Simulation summary

Task: estimate the PBE result for trigonal zinc sulphide (space group P3m1) (biaxially strained by -2.4% in the (0001) plane).
Answer: volume 19.5 Å^3/atom
In experiments on unstrained ZnS (10-layer polytype, P63mc), the volume is 19.76 Å³/atom (diffraction).

Task: estimate the rigid-ion Morse (force field) result for rhombohedral Mg3ZnO4 (space group R-3m).
Answer: volume 9.4 Å^3/atom

Q: What does r²SCAN give for hexagonal TlPb2 (space group P6/mmm)?
A: The volume is 31.1 Å^3/atom.

Task: estimate the PET-OMat-S (machine-learned potential) result for Mn2STe (space group P3m1) (at 1.5 GPa).
Answer: volume 25.4 Å^3/atom

Task: estimate the PBEsol result for B27 titanium monosilicide (biaxially strained by +2% in the (001) plane).
Answer: volume 14.9 Å^3/atom

Q: What does LDA give for GeSi7 (space group Amm2) (at 1.5 GPa)?
A: The volume is 19.5 Å^3/atom.

Q: What does PET-OMat-S (machine-learned potential) give for monoclinic Ni2GeSi (space group P21) (biaxially strained by -1.6% in the (001) plane)?
A: The volume is 12.3 Å^3/atom.

Q: What does PBEsol+D3(BJ) give for orthorhombic HgCdSeTe (space group Pmm2) (biaxially strained by -4.5% in the (010) plane)?
A: The volume is 29.2 Å^3/atom.

Q: What does rVV10 give for trigonal W2MoS6 (space group P3m1) (biaxially strained by +3% in the (0001) plane)?
A: The volume is 19.3 Å^3/atom.

Q: What does SevenNet-l3i5 (machine-learned potential) give for hexagonal Y3TiO6 (space group P-62m)?
A: The volume is 17.4 Å^3/atom.

Q: What does PET-OMat-S (machine-learned potential) give for trigonal GaAlP2 (space group P3m1) (+0.75% axial strain in the [11-20] direction)?
A: The volume is 21.0 Å^3/atom.

Task: estimate the PET-MAD-S 1.6 (machine-learned potential) result for monoclinic Nb5VN3 (space group Cm) (biaxially strained by +1.5% in the (001) plane).
Answer: volume 13.2 Å^3/atom